PBEsol+DMFT predicts that Ta2NbGa2 (P4/mbm) has a calculated energy gap of 0.00 eV.
DFT-HSE06 predicts that hexagonal K₆AsBi (P-6m2) ((10-10)-plane biaxial strain: +1%) has a unit-cell parameter c of 10.75 angstrom, a calculated density of 2.549 g/cm^3, an avg. NN distance rNN of 3.468 angstrom, a smallest first-neighbour distance of bismuth of 3.464 angstrom, a longest Bi bond length in the first coordination shell of 3.994 angstrom and a lattice strain perpendicular to the (10-10) planes of -0.669 %.
DFT-r2SCAN gives UAs2O6 (P-3m1) a directionally averaged hole effective mass (harmonic mean) of 1.788 m₀.
GLLB-SC gives rhombohedral CB₄Cl₆O (R3m) (P = 1.5 GPa) (remark: doubtful) a directionally averaged hole effective mass (harmonic mean) of 4.154 m₀.
DFT-HSE06 gives tetragonal CsSn₂Br₅ (I4/mcm) a calculated energy gap of 3.19 eV. Experiment gives CsSn2Br5 (I4/mcm) a band gap of 3.3 eV (powder, diffuse reflectance).
PBEsol+D3(BJ) gives trigonal CdZn₇S₆Se₂ (P3m1) a calculated energy gap of 1.26 eV.
HSE06+D3 gives monoclinic C₂H₅O₃Re (P2₁/c) (P = 6 GPa) a calculated minimum direct band gap of 4.694 eV.
MACE-MPA-0 (machine-learned potential) gives ErZrCo2 (Amm2) (remark: without LO-TO splitting) a highest optical phonon frequency at Γ of 200 cm⁻¹.
DFT-r2SCAN gives InGa6Sb7 (R3) a cell volume per atom of 29.7 A^3/atom.
DFT-r2SCAN predicts that monoclinic RuNi₂Cu₃ (Pm) ((010)-plane biaxial strain: -1%) has a cell volume per atom of 11.4 A^3/atom.
DFT-PBEsol predicts that WRhNi2 (P4/mmm) (on the lattice of TaRhNi2) has a density of electronic states g(E) within roughly 0.2 eV on either side of the Fermi level of 1.363 states/eV per atom, an average Fermi velocity of 2.168 10⁵ m/s, an isotropic shear modulus μ (Hill approximation) of 87.93 GPa, a VRH-averaged elastic modulus E of 236.2 GPa, an elastic stiffness coefficient c11 of 371.5 GPa and an elastic stiffness coefficient c12 of 208.1 GPa.
GLLB-SC gives cubic BaZrO₃ ((110)-plane biaxial strain: -1%) an effective mass of electrons of 0.57 m₀.
DFT-r2SCAN predicts that hexagonal Y₂SnC (P6₃/mmc) ([11-20] axis strained uniaxially by -2.4%) has a calculated energy gap of 0.00 eV.
rVV10 predicts that tetragonal Ca₂CrO₃I (P4/nmm) has a cell volume per atom of 17.1 A^3/atom.
DFT-HSE06 gives orthorhombic AgRhGeS₄ (Imma) a calculated energy gap of 1.59 eV.
DFT-HSE06 gives orthorhombic Zn₃HgSe₄ (Pmm2) (Pm ordering) a cell volume per atom of 24.6 A^3/atom.